{"formula": "Al2TeSe4", "sg": "I4/m", "case": "neutral Se-on-Te antisite, 28-atom cell", "xc": "DFT-PBEsol", "calculated widest gap near the Fermi level [eV]": 1.305, "calculated gap between filled and empty levels [eV]": 1.305}
{"formula": "Cd2HgS2Se", "sg": "I-4m2, #119", "xc": "TPSS", "calculated widest gap near the Fermi level [eV]": 0.513, "calculated gap between filled and empty levels [eV]": 0.513}
{"formula": "lanthanum dititanate", "sg": "C2/m, #12", "case": "neutral vacant Ti site, 33-atom cell", "observed": "undoped La2Ti2O7 (monoclinic perovskite, P21): band gap 3.8 eV", "xc": "GW (G₀W₀@PBEsol)", "calculated widest gap near the Fermi level [eV]": 3.884, "calculated gap between filled and empty levels [eV]": 3.884}
{"formula": "PbCd7S8", "sg": "Amm2, #38", "case": "substitutional As impurity at the S site (site 3 of 4), 6.25% As", "xc": "DFT-HSE06", "calculated widest gap near the Fermi level [eV]": 0.520, "calculated gap between filled and empty levels [eV]": 0.000}
{"formula": "K2HN3C3O3", "sg": "Cmcm", "case": "Si substituting for C (site 2 of 2), 1 in 6", "observed": "undoped K2HN3C3O3 (Cmcm): optical gap 4.94 eV (UV absorption cut-off edge)", "xc": "DFT-PBEsol", "calculated widest gap near the Fermi level [eV]": 3.992, "calculated gap between filled and empty levels [eV]": 3.992}
{"formula": "MgAg2GeS4", "sg": "I-4, #82", "case": "substitutional Pb impurity at the Ge site, 1 in 5", "xc": "DSH+SOC", "calculated widest gap near the Fermi level [eV]": 2.338, "calculated gap between filled and empty levels [eV]": 2.338}
{"formula": "BaScCuSe3", "sg": "Cmcm, #63", "xc": "DFT-HSE06", "calculated widest gap near the Fermi level [eV]": 1.482, "calculated gap between filled and empty levels [eV]": 1.482}
{"formula": "manganese(II) hexafluorotitanate", "sg": "Fm-3m, #225", "xc": "DFT-HSE06", "calculated widest gap near the Fermi level [eV]": 3.627, "calculated gap between filled and empty levels [eV]": 3.627, "largest spin moment on one atom [μB]": 4.648}
{"formula": "chalcopyrite cadmium silicon phosphide", "observed": "band gap 2.2 eV", "xc": "DFT (LDA)", "calculated widest gap near the Fermi level [eV]": 1.245, "calculated gap between filled and empty levels [eV]": 1.245}
{"formula": "ordered LiCdP0.5Sb0.5", "sg": "R3m, #160", "xc": "DFT-HSE06", "calculated widest gap near the Fermi level [eV]": 0.405, "calculated gap between filled and empty levels [eV]": 0.405}
{"formula": "ordered Ga0.5Al0.5P0.25As0.75", "sg": "Cm, #8", "case": "substitutional Se impurity at the As site (site 4 of 4), 1 in 12", "xc": "DFT-HSE06", "calculated widest gap near the Fermi level [eV]": 1.888, "calculated gap between filled and empty levels [eV]": 0.000}
{"formula": "TlBr2I", "sg": "P63/mmc, #194", "case": "substitutional S impurity at the I site, 1 in 8", "xc": "DFT-HSE06", "remark": "doubtful: the run may have ended in a false, metastable or unconverged electronic or spin state", "calculated widest gap near the Fermi level [eV]": 1.396, "calculated gap between filled and empty levels [eV]": 0.681}
{"formula": "CuBSSe", "sg": "I212121, #24", "case": "substitutional Ga impurity at the B site, 1 in 10", "xc": "DD-r²SCANH", "calculated widest gap near the Fermi level [eV]": 2.651, "calculated gap between filled and empty levels [eV]": 2.651}
{"formula": "KLiZnTe2", "sg": "I-4m2, #119", "xc": "DFT-HSE06", "calculated widest gap near the Fermi level [eV]": 2.377, "calculated gap between filled and empty levels [eV]": 2.377}
{"formula": "YAlCO", "sg": "P63mc, #186", "case": "substitutional Si impurity at the C site, 1 in 8", "xc": "DFT-HSE06", "calculated widest gap near the Fermi level [eV]": 1.370, "calculated gap between filled and empty levels [eV]": 1.370}
{"formula": "huanzalaite (magnesium tungsten oxide)", "case": "substitutional Zn impurity at the W site, 1 in 4", "observed": "undoped MgWO4 (P2/c): band gap 4.95 eV (77 K, excitation threshold of thermally stimulated luminescence)", "xc": "DFT-r2SCAN", "calculated widest gap near the Fermi level [eV]": 2.225, "calculated gap between filled and empty levels [eV]": 0.279}
{"formula": "Li5PS", "sg": "P4/mmm, #123", "case": "substitutional As impurity at the P site, 1 in 8", "xc": "SOGGA", "calculated widest gap near the Fermi level [eV]": 1.286, "calculated gap between filled and empty levels [eV]": 1.286}
{"formula": "vanadium(III) oxyfluoride", "sg": "P41212, #92", "xc": "revPBE0", "calculated widest gap near the Fermi level [eV]": 3.314, "calculated gap between filled and empty levels [eV]": 3.314, "largest spin moment on one atom [μB]": 1.643}
{"formula": "monoclinic zinc tungstate", "case": "substitutional Mo impurity at the Zn site, 1 in 4", "xc": "DFT-HSE06", "calculated widest gap near the Fermi level [eV]": 2.020, "calculated gap between filled and empty levels [eV]": 0.429, "net spin moment of the cell [μB]": 3.994, "largest spin moment on one atom [μB]": 2.493}
{"formula": "V2O5", "sg": "Cc", "case": "neutral H interstitial, 28-atom cell", "observed": "undoped V2O5 (orthorhombic, Pmmn): optical gap 2.2 eV (single crystal, optical absorption edge)", "xc": "DD-RSH-CAM", "remark": "doubtful", "calculated widest gap near the Fermi level [eV]": 3.438, "calculated gap between filled and empty levels [eV]": 3.438}
{"formula": "SrCaHgP2", "sg": "Cmc21, #36", "case": "substitutional Ba impurity at the Sr site, 1 in 6", "xc": "HISS", "calculated widest gap near the Fermi level [eV]": 1.442, "calculated gap between filled and empty levels [eV]": 1.442}
{"formula": "4H-SiC", "sg": "P63mc", "case": "Cl substituting for C (site 1 of 2), 1 in 16", "observed": "undoped SiC (4H, P63mc): band gap 3.26 eV (indirect)", "xc": "rSCAN", "calculated widest gap near the Fermi level [eV]": 1.519, "calculated gap between filled and empty levels [eV]": 0.000}
{"formula": "chalcopyrite silver thiogallate", "sg": "I-42d, #122", "case": "substitutional Ru impurity at the Ga site, 1 in 10", "observed": "undoped AgGaS2 (I-42d): band gap 2.64 eV (300 K, direct, absorption)", "xc": "evGW@r²SCAN", "remark": "doubtful", "calculated widest gap near the Fermi level [eV]": 0.704, "calculated gap between filled and empty levels [eV]": 0.704}
{"formula": "α-technetium trichloride", "case": "substitutional Te impurity at the Cl site (site 2 of 3), 1 in 18", "xc": "DFT-HSE06", "remark": "doubtful: the cells may be in different spin or electronic states, so their differences needn't come from the stated change", "calculated widest gap near the Fermi level [eV]": 1.145, "calculated gap between filled and empty levels [eV]": 1.145}